Ge1 Ir1 (space group Pnma, #62)
functional: DFT-r2SCAN
energy of formation: -0.33 eV/atom
measured: formation enthalpy -66.2 kJ/mol (by direct synthesis calorimetry)

C₅H₅Br₃GaN (space group P2₁/c, #14)
functional: DD-RSH-CAM
theoretical smallest direct gap: 6.727 eV

C6H22F4N2Sn (space group P-1)
functional: rVV10
theoretical band gap: 4.79 eV

MgTe (space group F-43m)
functional: DFT-PBEsol
elastic constant C44: 16.42 GPa
Poisson's ratio (Hill average): 0.356
longitudinal speed of sound in a polycrystal: 3.708 km/s
transverse speed of sound in a polycrystal: 1.751 km/s
elastic Debye temperature: 182.3 K

cubic Na₃SbSe₄, at 1.5 GPa
functional: DFT-PBEsol
lattice constant a: 7.258 Å
density: 4.401 g/cm³
mean distance to the nearest neighbour: 2.684 Å
shortest distance from Na to its first shell of neighbours: 2.990 Å
longest distance from Na to its first shell of neighbours: 2.990 Å
change in volume: -5.582 %
measured: Na3SbSe4 (I-43m) at ambient pressure: a = 7.48 Å (powder XRD)

B3 Ca5 F1 O9 (space group Cm, #8), +6.75% shear strain between [100] and [010]
functional: DFT-PBEsol
onset of strong absorption (10 per μm): 6.151 eV
reflectance at 589 nm: 7.990 %
refractive index at 589 nm: 1.788
extinction coefficient at 589 nm: 0.000
refractive index at 193 nm: 2.377
extinction coefficient at 193 nm: 0.271

Ba2SrTlO (space group P4/mmm)
functional: MS-PBEl
density of states within about 0.2 eV of the Fermi level: 0.738 states/eV per atom

Co5Ti6 (space group Immm)
functional: DFT-HSE06
density of states within about 0.4 eV of the Fermi level: 0.707 states/eV per atom

Bi1 Cl6 Cs1 (space group R3̄m, #166)
functional: DFT-HSE06
energy of formation: -0.96 eV/atom

Mn1 Pb4 Se2 Te3 (space group I4mm, #107), -2.4% biaxial strain in the (001) plane
functional: DFT-PBEsol
remark: not the ground state
volume: 28.3 Å³/atom

ZrGa2-type TiAl₂, +1.5% biaxial strain in the (100) plane
functional: vdW-DF2
density of states within about 0.2 eV of the Fermi level: 0.467 states/eV per atom
energy relative to the unstrained cell: 4.480 meV/atom
mean in-plane stress, positive in tension: 2.761 GPa

Cu2 Ir3 Pd1 (space group P4mm, #99)
functional: SevenNet-l3i5 (machine-learned potential)
remark: without LO-TO splitting
top optical phonon: 239 cm-1

Co1 Ir1 Zn2 (space group P4/mmm, #123)
functional: MACE-MPA-0 (machine-learned potential)
remark: doubtful: it relaxed to a cell whose proportions differ from the given one's by over 8%
lowest optical phonon at the zone centre (negative if imaginary): 120.5 cm⁻¹

Mn1 S2 (space group P6₃mc, #186), spins parallel
functional: r2SCAN+SOC
net moment: 1.00 μB/atom

Cl2 Cs1 I1 Li2 (space group I4̄2m, #121)
functional: DFT-PBEsol
remark: without LO-TO splitting
top optical phonon: 385 cm-1

Al1 B1 Ga3 P5 (space group R3m, #160)
functional: DFT-HSE06
energy of formation: -0.38 eV/atom

Pd3 Se7 Ta1 Te1 (space group Pm, #6)
functional: mBEEF
density of states within about 0.4 eV of the Fermi level: 0.364 states/eV per atom

Au1 O2 Sr1 (space group C2/m, #12), -1.5% uniaxial strain along [010]
functional: DFT-HSE06
lattice constant a: 7.118 Å
lattice constant b: 9.724 Å
lattice constant c: 3.648 Å
density: 8.329 g/cm³
mean distance to the nearest neighbour: 2.156 Å
shortest distance from Sr to its first shell of neighbours: 2.580 Å

C1 Hf1 N1 Ti1 (space group P4/mmm, #123)
functional: DFT-r2SCAN
remark: doubtful: two programs disagree under PBEsol; without LO-TO splitting
top optical phonon: 634 cm-1

Ba2 Bi1 Fe1 O6 (space group Fm3̄m, #225)
functional: DFT-PBEsol
remark: not the ground state
net moment: 0.30 μB/atom

Cr1 N4 Ta1 V2 (space group R3m, #160), on the lattice of TaNb2CrN4
functional: DFT-PBEsol
remark: doubtful
net moment: 0.10 μB/atom

Fe1 Ir3 (space group Cmcm, #63), +1% biaxial strain in the (001) plane
functional: DFT-PBEsol
net moment: 0.00 μB/atom

Fe3 Mn2 Ni2 (space group I4mm, #107), -2% biaxial strain in the (110) plane
functional: DFT-PBEsol
remark: doubtful
lattice constant a: 2.431 Å
lattice constant c: 24.11 Å
density: 9.208 g/cm³
mean distance to the nearest neighbour: 2.398 Å
shortest distance from Ni to its first shell of neighbours: 2.420 Å
longest distance from Ni to its first shell of neighbours: 2.485 Å

WMoRuCu (space group Pmm2), at 10 GPa
functional: LDA+SOC
density of states within about 0.2 eV of the Fermi level: 0.735 states/eV per atom
mean Fermi velocity: 3.920 10⁵ m/s